DFT results

Task: estimate the r²SCAN result for Al4CuNi (P3m1).
Answer: lattice parameter along the a axis 2.775 Å, c-axis length 12.41 Å, density 4.619 g/cm³, mean distance to the closest neighbouring atom 2.549 Å, shortest Ni–neighbor distance in the first coordination shell 2.452 Å and maximum distance from Ni to its first-shell neighbors 2.775 Å

Q: What does HSE give for MoCs2OCl5 (I4mm)?
A: The lattice parameter along the a axis is 7.380 Å, the c-axis length is 10.47 Å, the density is 3.233 g/cm³ and the mean distance to the closest neighbouring atom is 2.540 Å.

Q: What does r²SCAN give for GaCoSc2Ge (C2/m) (uniaxially strained by -4.5% along [100])?
A: The lattice parameter along the a axis is 9.366 Å, the lattice parameter b is 4.043 Å, the c-axis length is 9.750 Å, the density is 5.777 g/cm³, the mean distance to the closest neighbouring atom is 2.487 Å and the shortest Co–neighbor distance in the first coordination shell is 2.358 Å.

Task: estimate the r²SCAN result for WSnCu6Se8 (F-43m).
Answer: lattice parameter along the a axis 11.30 Å, density 6.060 g/cm³ and mean distance to the closest neighbouring atom 2.421 Å

Task: estimate the r2SCAN+rVV10 result for Pt2NbTaSe6Te2 (P3m1).
Answer: lattice parameter along the a axis 3.654 Å, c-axis length 48.75 Å, density 8.209 g/cm³ and mean distance to the closest neighbouring atom 2.588 Å

In the lab, unstrained MgTe (wurtzite, P63mc) shows a density of 3.85 g/cm³.
Q: What does HSE give for NiAs-type magnesium telluride (+1.5% (0001) biaxial strain)?
A: The lattice parameter along the a axis is 4.259 Å, the c-axis length is 6.774 Å, the density is 4.741 g/cm³, the mean distance to the closest neighbouring atom is 2.986 Å, the shortest Te–neighbor distance in the first coordination shell is 2.986 Å and the maximum distance from Te to its first-shell neighbors is 2.986 Å.

Experiment gives unstrained SnTi3 (P63/mmc) a density of 6 g/cm³. Experiment gives unstrained SnTi3 (hexagonal D0_19, P63/mmc) a = 5.916, c = 4.764 Å (literature value).
Q: What does r²SCAN give for D019 SnTi3 (uniaxially strained by +1.5% along [0001])?
A: The lattice parameter along the a axis is 5.871 Å, the c-axis length is 4.824 Å, the density is 6.050 g/cm³, the mean distance to the closest neighbouring atom is 2.914 Å, the shortest Ti–neighbor distance in the first coordination shell is 2.907 Å and the maximum distance from Ti to its first-shell neighbors is 2.964 Å.

Task: estimate the GGA-PBEsol result for AgCo4Ti3 (P3m1).
Answer: lattice parameter along the a axis 2.696 Å, c-axis length 16.78 Å, density 7.660 g/cm³ and mean distance to the closest neighbouring atom 2.494 Å

Q: What does r²SCAN give for AlHg2CuTe4 (Pmn2_1) (uniaxially strained by -2% along [100])?
A: The lattice parameter along the a axis is 8.650 Å, the lattice parameter b is 7.781 Å, the c-axis length is 7.351 Å, the density is 6.726 g/cm³, the mean distance to the closest neighbouring atom is 2.650 Å and the shortest Al–neighbor distance in the first coordination shell is 2.631 Å.

Q: What does r²SCAN give for CdPb3SSe3 (P4mm) (+0.5% (001) biaxial strain)?
A: The lattice parameter along the a axis is 4.289 Å, the c-axis length is 12.00 Å, the density is 7.542 g/cm³, the mean distance to the closest neighbouring atom is 2.883 Å, the shortest Cd–neighbor distance in the first coordination shell is 2.716 Å and the maximum distance from Cd to its first-shell neighbors is 3.034 Å.

Task: estimate the GGA-PBEsol result for SnGa2Rh2 (P-3m1).
Answer: lattice parameter along the a axis 4.364 Å, c-axis length 5.098 Å, density 9.164 g/cm³ and mean distance to the closest neighbouring atom 2.503 Å

In the lab, AlPt2 (Pmma) shows a = 16.297, b = 3.921, c = 5.439 Å (on the paper's own axes).
Q: What does r²SCAN give for AlPt2 (Pmma) (+3% (001) biaxial strain)?
A: The lattice parameter along the a axis is 16.86 Å, the lattice parameter b is 4.041 Å, the c-axis length is 5.342 Å, the density is 15.22 g/cm³, the mean distance to the closest neighbouring atom is 2.604 Å and the shortest Al–neighbor distance in the first coordination shell is 2.556 Å.

As measured, SnCuPd2 (cabriite, Pmmm) at ambient pressure has a density of 11.1 g/cm³.
Task: estimate the r²SCAN result for SnCuPd2 (P4/mmm) (under 6 GPa).
Answer: lattice parameter along the a axis 3.962 Å, c-axis length 3.777 Å, density 11.07 g/cm³, mean distance to the closest neighbouring atom 2.737 Å, shortest Pd–neighbor distance in the first coordination shell 2.737 Å and maximum distance from Pd to its first-shell neighbors 2.802 Å

Measurements on unstrained VO2 (P42/mnm) find a = 4.517, c = 2.872 Å (diffraction). Measurements on unstrained VO2 (tetragonal, P42/mnm) find a density of 4.65 g/cm³ (theoretical density).
Task: estimate the r²SCAN result for rutile vanadium dioxide (P4_2/mnm) (uniaxially strained by -1.5% along [110]).
Answer: lattice parameter along the a axis 4.505 Å, c-axis length 2.845 Å, density 4.771 g/cm³, mean distance to the closest neighbouring atom 1.905 Å, shortest O–neighbor distance in the first coordination shell 1.898 Å and maximum distance from O to its first-shell neighbors 1.927 Å

Q: What does GGA-PBEsol give for MnPdPtFe (I-4m2)?
A: The lattice parameter along the a axis is 3.866 Å, the c-axis length is 7.256 Å, the density is 12.62 g/cm³ and the mean distance to the closest neighbouring atom is 2.651 Å.

Experimentally, FeAg2SiS4 (monoclinic) has a density of 4.242 g/cm³ (single crystal, calculated from X-ray cell).
Q: What does GGA-PBEsol give for FeAg2SiS4 (Pc) (spin-parallel state)?
A: The lattice parameter along the a axis is 6.347 Å, the lattice parameter b is 6.503 Å, the c-axis length is 9.965 Å, the density is 4.469 g/cm³ and the mean distance to the closest neighbouring atom is 2.244 Å.